Simulation summary

## GaCl3 in C2/m
HSE06 results
V/N: 36.8 Å³/atom
measured: volume 29.31 Å³/atom (diffraction)

## Ti2Ga intermetallic in P6_3/mmc
B3LYP results
V/N: 16.6 Å³/atom
measured: volume 16.15 Å³/atom (diffraction)

## L12 NbRh3
r²SCAN results
formation energy per atom: -0.57 eV/atom

## Re3B (rhenium boride) in Cmcm
r2SCAN+D4 results
lattice constant a: 2.892 Å
lattice parameter b: 9.324 Å
c-axis lattice parameter: 7.265 Å
measured: a = 2.89, b = 9.313, c = 7.258 Å (diffraction, on the paper's own axes)

## parawollastonite-type CdSiO3
PBE results
formation energy per atom: -2.11 eV/atom
measured: formation enthalpy -1189 kJ/mol (monoclinic, 298 K)

## KSbSe2 in P-1
vdW-DF2 results
formation energy per atom: -0.77 eV/atom

## K2PdSe10 in Pbam
PBEsol results
lattice constant a: 8.187 Å
lattice parameter b: 16.221 Å
c-axis lattice parameter: 11.030 Å

## rocksalt UN
PBE results
formation energy per atom: -1.28 eV/atom
measured: formation enthalpy -69.5 kcal/mol, or -1.51 eV/atom (298 K)

## NiTa2O6 (nickel tantalum oxide) in P4_2/mnm
PBEsol results
remark: in its own antiferromagnetic order
net magnetization: 0.00 μ_B/atom

## CsLu7S11 (cesium lutetium sulfide) in Cmce
vdW-DF3-opt2 results
lattice constant a: 15.133 Å
lattice parameter b: 13.291 Å
c-axis lattice parameter: 18.684 Å
measured: a = 15.228, b = 13.357, c = 18.777 Å (293 K, diffraction, on the paper's own axes)

## CaFe4Sb12 skutterudite
r²SCAN results
V/N: 22.9 Å³/atom

## Pb2VO2(SeO3)2Cl in P21
RPBE results
remark: it relaxed far from the starting structure
computed E_g^dir: 1.82 eV

## Heusler Ru2MnSi in Fm-3m
revTPSS results
lattice constant a: 5.853 Å
measured: a = 5.887 Å (L21, 298 K)

## rock-salt RbCl in Fm-3m
r²SCAN results
static k value: 4.8
measured: static permittivity 4.9 (single crystal, 293 K, at 1 kHz)

## GdAgGe in P-62m
r²SCAN results
Gd spin magnetic moment m_s: 7.09 μB

## CsCl-type HfCo
PBE results
lattice constant a: 3.159 Å
measured: a = 3.165 Å (primitive cubic, powder, mechanically alloyed)

## CaC2-type BaO2
r2SCAN+D3 results
computed E_g^dir: 2.69 eV

## RuO2 (ruthenium oxide) in P4_2/mnm
r2SCAN+D3 results
remark: without LO-TO splitting
highest Γ-point phonon frequency: 717 cm^-1
measured: highest zone-centre phonon 716 cm⁻¹ (rutile, single crystal, B2g, highest of Raman-active modes only, Raman scattering)

## VMoO5 (vanadium molybdenum oxide) in P4/n
HSE06+D3 results
remark: D3 may have made this false; in its own antiferromagnetic order
net magnetization: 0.00 μ_B/atom

## MgS (magnesium sulfide) in F-43m
r²SCAN results
lattice constant a: 5.663 Å
measured: a = 5.62 Å (zincblende)

## infinite-layer LaNiO2
r2SCAN+rVV10 results
Ni spin magnetic moment m_s: 0.97 μB

## Fe3P in I-4
optB88-vdW results
formation energy per atom: -0.31 eV/atom
measured: formation enthalpy -40 kcal/mol (298 K)

## Pb5S2I6 in C2/m
vdW-DF3-opt2 results
V/N: 35.6 Å³/atom
measured: volume 35.26 Å³/atom (diffraction)

## PdH (palladium hydride) in Fm-3m
OFR2 results
G (polycrystalline average): 38.5 GPa
polycrystalline elastic modulus E: 109 GPa
ν_iso: 0.408
second-order elastic constant C11: 222 GPa
second-order elastic constant C12: 184 GPa
second-order elastic constant C13: 184 GPa

## YNiSi3 (yttrium nickel silicide) in Cmmm
r2SCAN0 results
lattice constant a: 3.902 Å
lattice parameter b: 20.838 Å
c-axis lattice parameter: 3.935 Å
measured: a = 3.93, b = 21.021, c = 3.96 Å (single crystal, single-crystal X-ray diffraction, on the paper's own axes)

## Cs2Hg3S4 (cesium mercury sulfide) in Ibam
vdW-DF-cx results
computed band gap E_g: 1.83 eV
measured: band gap 2.81 eV (direct)

## CeCoIn5 intermetallic in P4/mmm
PBE+D3 results
net magnetization: 0.12 μ_B/atom

## Bi2Hg3S2Cl8 in C2/m
PBE results
computed band gap E_g: 2.76 eV
measured: band gap 3.26 eV (optical measurement)

## B6O in R-3m
PBEsol results
lattice constant a: 5.366 Å
c-axis lattice parameter: 12.258 Å
measured: a = 5.385, c = 12.32 Å (rhombohedral, alpha-boron related, hexagonal setting, powder X-ray diffraction)

## LiBaB9O15 in R-3c
PBEsol results
V/N: 11.5 Å³/atom
measured: volume 11.37 Å³/atom (293 K, diffraction)

## gamma′-Ni3Al in Pm-3m
r2SCAN+D3 results
lattice constant a: 3.507 Å
measured: a = 3.572 Å (AuCu3 I type (L1_2))

## trirutile MgTa2O6
revPBE results
formation energy per atom: -2.71 eV/atom